Simulation summary

Al2SeS, neutral Al vacancy (next to 1 Al and 3 S) in a sheet, 36-atom cell
functional: HSE03
theoretical widest gap near the Fermi level: 1.864 eV
theoretical gap between filled and empty levels: 0.272 eV
net spin moment of the cell: 1 μB
largest spin moment on one atom: 0.081 μB

AgAl5S8 (F-43m, #216)
functional: vdW-DF-cx
theoretical widest gap near the Fermi level: 1.351 eV
theoretical gap between filled and empty levels: 1.351 eV

ordered SnS1.5Se0.5 (P3m1, #156)
functional: rev-vdW-DF2
theoretical widest gap near the Fermi level: 0.543 eV
theoretical gap between filled and empty levels: 0.543 eV

Mg4GeSiO8 (P3m1, #156), Sn incorporated on the Mg sublattice (site 2 of 2), substituted fraction x = 1/8
functional: mBJ
theoretical widest gap near the Fermi level: 2.795 eV
theoretical gap between filled and empty levels: 2.795 eV

HfZrSi2O8 (C2/m), neutral O vacancy (site 4 of 4), 36-atom cell
functional: DFT (PBEsol)
theoretical widest gap near the Fermi level: 1.639 eV
theoretical gap between filled and empty levels: 1.639 eV

Mg2AsCl (P3m1, #156), S incorporated on the As sublattice, at a (0001) biaxial strain of -1.2% (ordered structure's axes), site fraction 1/9
functional: PBE+D3
theoretical widest gap near the Fermi level: 1.280 eV
theoretical gap between filled and empty levels: 0.000 eV

SnGe3Si2N8 (Pm), neutral Sn-on-Ge antisite (site 1 of 3), 28-atom cell
functional: DFT (PBE)
theoretical widest gap near the Fermi level: 2.302 eV
theoretical gap between filled and empty levels: 2.302 eV

PbBr2, Sb incorporated on the Pb sublattice in a sheet, dopant: Sb, 6.25%
functional: DFT (PBE)
theoretical widest gap near the Fermi level: 2.352 eV
theoretical gap between filled and empty levels: 0.096 eV

Ge2SiN4 (R3m), neutral Si-on-Ge antisite (4-fold site), 28-atom cell
functional: WC
theoretical widest gap near the Fermi level: 1.736 eV
theoretical gap between filled and empty levels: 1.736 eV

SC16 AlAs, neutral antisite As on the Al sublattice, 32-site supercell
functional: DFT (PBE)
remark: doubtful
theoretical widest gap near the Fermi level: 0.533 eV
measured: undoped AlAs (F-43m): band gap = 2.16 eV

BP, sheet
functional: optB86b-vdW
theoretical widest gap near the Fermi level: 0.939 eV
theoretical gap between filled and empty levels: 0.939 eV

HfO2 (Pca21), neutral Li interstitial, 24-atom cell
functional: r2SCAN meta-GGA
theoretical widest gap near the Fermi level: 4.437 eV
theoretical gap between filled and empty levels: 0.000 eV
measured: undoped HfO2 (monoclinic, P21/c): band gap = 5.7 eV